Simulation summary

Calculations on Nb2In (I4/mmm) with HSE06 yield an elastic constant C13 of 93.73 GPa, an elastic constant C33 of 202.1 GPa, an elastic constant C44 of 101.9 GPa, a Poisson's ratio (Hill average) of 0.264, a longitudinal speed of sound in a polycrystal of 5.398 km/s and a transverse speed of sound in a polycrystal of 3.059 km/s.

Calculations on Hf2VSe4Te2 (P3m1) with rVV10+SOC yield a net magnetic moment of 0.13 μB/atom.

Calculations on Ag3SO4F (P-43m) (-3% uniaxial strain along [110], other dimensions held) with HSE06 yield a theoretical band gap of 2.59 eV.

With HSE06+D3(BJ), we obtain for TiTeSe2S2 (P-1) ((100) biaxial strain, ε = +1.2%) a volume of 22.4 Å³/atom.

Experiment gives unstrained SnO2 (P42/mnm) a volume of 11.91 Å³/atom (diffraction). Calculations on cassiterite (SnO2) ((100) biaxial strain, ε = +0.75%) with PBEsol yield a volume of 12.3 Å³/atom.

Calculations on LaScO3 (P21/m) with PBEsol yield a formation energy of -3.56 eV/atom.

With LDA, we obtain for MgSnN2 (Cm) (remark: doubtful: it includes the strain energy of another functional's geometry) a formation energy of -0.60 eV/atom.

Calculations on Ag2AuCoO4 (Pm) with r2SCANh (remark: doubtful: it relaxed to a cell whose proportions differ from the given one's by over 8%) yield a net magnetic moment of 0.00 μB/atom.

Calculations on SrTl (Pm-3m) with PBEsol yield a bulk modulus of 30 GPa.

With HSE12s+SOC, we obtain for BaInAlGe2 (P3m1) a theoretical band gap of 0.00 eV.

Calculations on HfRuCoAl (F-43m) (in the unit cell of HfRuIrAl) with LDA yield a density of states within about 0.2 eV of the Fermi level of 0.131 states/eV per atom and a largest spin moment on one atom of 0.000 μB.

Experiment gives AuAl2 (Fm-3m) a formation enthalpy of -30.2 kcal/mol (298 K). Calculations on purple plague (AuAl2) (Fm-3m) with SOGGA yield a formation energy of -0.41 eV/atom.

Calculations on Au2CuPS4 (I-4) with LDA yield a formation energy of -0.15 eV/atom.

With r2SCAN, we obtain for Mg4IrMn (I422) a theoretical band gap of 0.00 eV.

Calculations on BeZnSe2 (Pmc2_1) with PBEsol yield an energy relative to the Pmn21 structure of 1.93 meV/atom.

Calculations on Ba2PbF6 (Immm) ((010) biaxial strain, ε = +0.8%) with r2SCAN (remark: without LO-TO splitting) yield a highest zone-center phonon frequency of 309 cm-1.

Calculations on Cu2YGaSe4 (I-42m) (in the unit cell of Cu2InGaSe4) with r2SCAN yield a theoretical smallest direct gap of 1.385 eV.

When unstrained VRu (Pm-3m) is measured, the volume is 13.37 Å³/atom (diffraction). With SCAN+rVV10, we obtain for B2 VRu (Pm-3m) ((111) biaxial strain, ε = -1%) a volume of 13.0 Å³/atom.

Calculations on TaVNb2W2C6 (Amm2) with HSE06 yield a formation energy of -0.33 eV/atom.

With r2SCAN, we obtain for BeO (P42/mnm) (+1% uniaxial strain along [001], other dimensions held) an energy relative to the unstrained cell of 0.906 meV/atom and a uniaxial stress, positive in tension of 4.668 GPa.

With HSE06, we obtain for Cd6S3Se2Te (P3m1) a mean electron effective mass of 0.13 m_e.

Calculations on SrAgSn (Imm2) with PET-OMAD-S (machine-learned potential) yield a bulk modulus of 46 GPa.

Calculations on Be3CdZn3Te7 (R3m) with PET-OMAD-S (machine-learned potential) yield a formation energy of -0.33 eV/atom.

Calculations on Cu2GaBO4 (I-4) with r2SCAN yield a theoretical band gap of 0.00 eV.